{"formula": "WMo2", "sg": "Fmmm", "xc": "DFT (PBE)", "mean density of states in a window of roughly ±0.2 eV centred on E_F [states/eV per atom]": 0.548, "mean Fermi speed [10⁵ m/s]": 7.549}
{"formula": "TiTaC", "sg": "P3m1", "xc": "DFT (r2SCAN)", "mean density of states in a window of roughly ±0.2 eV centred on E_F [states/eV per atom]": 0.896, "mean Fermi speed [10⁵ m/s]": 2.839}
{"formula": "La2TiO5", "sg": "Pnma", "case": "+2.4% uniaxial strain along [100], other dimensions held", "xc": "r2SCANh", "calculated min. direct gap [eV]": 4.850}
{"formula": "Cs2AgYF6", "sg": "Fm-3m", "xc": "DFT (r2SCAN)", "electron band mass [mₑ]": 0.54}
{"formula": "ZnGeN2", "sg": "R3m", "case": "at 2.5 GPa", "xc": "DFT (PBEsol)", "cell parameter a [angstrom]": 3.167, "c [angstrom]": 15.68, "density ρ [g cm⁻³]": 6.071, "average nearest-neighbour interatomic distance [angstrom]": 1.865, "longest N–neighbour distance in the first coordination sphere [angstrom]": 2.064, "ΔV/V [%]": -1.469}
{"formula": "Al3V3N8", "sg": "R-3m", "case": "-3% isotropic strain within the (0001) plane", "xc": "DFT (PBE)", "(0001) out-of-plane strain [%]": 2.571}
{"formula": "cubic La2O3", "sg": "Ia-3", "xc": "HSE06@PBE", "calculated E_g [eV]": 5.1, "experimental value": "La2O3 (C-form, Ia-3): optical gap 5.6 eV (film, onset of strong absorption, UV absorption edge)"}
{"formula": "HfSiTe", "case": "sheet, +1% biaxial strain in its plane", "xc": "DFT (r2SCAN)", "E_vac − E_F [eV]": 4.8}
{"formula": "NiCuAl", "sg": "I4mm", "xc": "PET-OMat-S (machine-learned potential)", "K_0 [GPa]": 149}
{"formula": "Hf5ZrN6", "sg": "P-6m2", "case": "-2% isotropic strain within the (0001) plane", "xc": "DFT (r2SCAN)", "(0001) out-of-plane strain [%]": 0.899}
{"formula": "zinc-blende ZnS", "case": "+2% isotropic strain within the (001) plane", "xc": "DFT (PBEsol)", "remark": "without LO-TO splitting", "highest optical phonon frequency at Γ [cm^-1]": 274, "experimental value": "unstrained ZnS (F-43m): highest zone-centre phonon 277 cm⁻¹ (Raman scattering at room temperature)"}
{"formula": "HfSi2O6", "sg": "C2", "xc": "HSE03", "calculated min. direct gap [eV]": 6.673}
{"formula": "stannite-type copper manganese tin sulfide", "xc": "r2SCAN+rVV10", "mean density of states in a window of roughly ±0.2 eV centred on E_F [states/eV per atom]": 0.034, "spin polarization near the Fermi level [%]": 18.07, "maximum local spin moment [μB]": 4.293, "experimental value": "ordered moment 4.28 μB (single crystal, for Mn, 2 K, single-crystal neutron diffraction)"}
{"formula": "W3MoS8", "sg": "P-6m2", "xc": "PBE+D3(BJ)", "E_form [eV/atom]": -1.0}
{"formula": "HfNbNi2", "sg": "P4/mmm", "xc": "DFT (r2SCAN)", "remark": "doubtful: it includes the strain energy of another functional's geometry", "E_form [eV/atom]": -0.2}
{"formula": "NbWAl", "sg": "P-6m2", "xc": "DFT (PBE)", "DOS at the Fermi level [states/eV per atom]": 0.678, "mean Fermi speed [10⁵ m/s]": 4.387}
{"formula": "LaPd2Ge2", "sg": "I4/mmm", "case": "pressure: 8 GPa", "xc": "DFT (PBE)", "mean density of states in a window of roughly ±0.2 eV centred on E_F [states/eV per atom]": 0.516}
{"formula": "LiNiAl2", "sg": "Fm-3m", "xc": "MS2", "cell volume per atom [Å^3/atom]": 13}
{"formula": "CuCoAsO4", "sg": "Cmcm", "xc": "PBE+U", "cell parameter a [angstrom]": 5.650, "unit-cell edge length b [angstrom]": 8.809, "c [angstrom]": 6.461}
{"formula": "NbTiSi4", "sg": "C2/m", "xc": "DFT (r2SCAN)", "cell parameter a [angstrom]": 13.80, "unit-cell edge length b [angstrom]": 3.530, "c [angstrom]": 7.174, "density ρ [g cm⁻³]": 4.810, "average nearest-neighbour interatomic distance [angstrom]": 2.491, "∠(a, c) of the conventional cell [degrees]": 90.07}
{"formula": "trigonal Te", "sg": "P3121", "xc": "PBE+D3", "softest optical mode frequency at q = 0 (negative if unstable) [cm^-1]": 89.77}
{"formula": "VNbSiN", "sg": "R3m", "xc": "DFT (LDA)", "mean density of states in a window of roughly ±0.2 eV centred on E_F [states/eV per atom]": 0.952, "mean Fermi speed [10⁵ m/s]": 2.962}
{"formula": "SbI2", "case": "sheet", "xc": "DFT (PBEsol)", "average nearest-neighbour interatomic distance [angstrom]": 3.270, "thickness t measured between outermost atomic centres [angstrom]": 3.898, "cell parameter a [angstrom]": 3.714, "mean Sb-site bond distance (CN = 8) [angstrom]": 3.270}
{"formula": "MgZnSSe", "sg": "P3m1", "xc": "DFT (r2SCAN)", "electron band mass [mₑ]": 0.21}
{"formula": "PbCdSeTe", "sg": "R3m", "case": "-1.2% isotropic strain within the (10-10) plane", "xc": "DFT (PBE)", "cell volume per atom [Å^3/atom]": 29}
{"formula": "Ni4GeSi3", "sg": "Pm", "case": "+3.6% shear, axes [001] and [100]", "xc": "DFT (r2SCAN)", "mean density of states in a window of roughly ±0.2 eV centred on E_F [states/eV per atom]": 0.261}
{"formula": "Cd2Zn2S3Te", "sg": "Pmmm", "case": "lattice parameters set to Cd2Sn2S3Te values", "xc": "DFT (r2SCAN)", "mean density of states in a window of roughly ±0.2 eV centred on E_F [states/eV per atom]": 0.141}
{"formula": "AlGaN2", "sg": "P4/mmm", "xc": "DFT (PBEsol)", "calculated min. direct gap [eV]": 2.221}
{"formula": "galena (lead(II) sulfide)", "sg": "Fm-3m", "xc": "SevenNet-0 (machine-learned potential)", "cell volume per atom [Å^3/atom]": 27, "experimental value": "volume 26.06 Å³/atom (250 K, diffraction)"}
{"formula": "Ag2TaNbO6", "sg": "R3", "case": "+1.6% isotropic strain within the (11-20) plane", "xc": "DFT (PBEsol)", "remark": "doubtful", "hole effective mass m_h* harmonically averaged over directions [mₑ]": 1.692}
{"formula": "Al4P2NSb", "sg": "Pmm2", "xc": "PET-OMAD-S (machine-learned potential)", "remark": "without LO-TO splitting", "highest optical phonon frequency at Γ [cm^-1]": 615}
{"formula": "wurtzite silicon carbide", "xc": "SevenNet-0 (machine-learned potential)", "E − E(R3m) [meV per atom]": 4.96}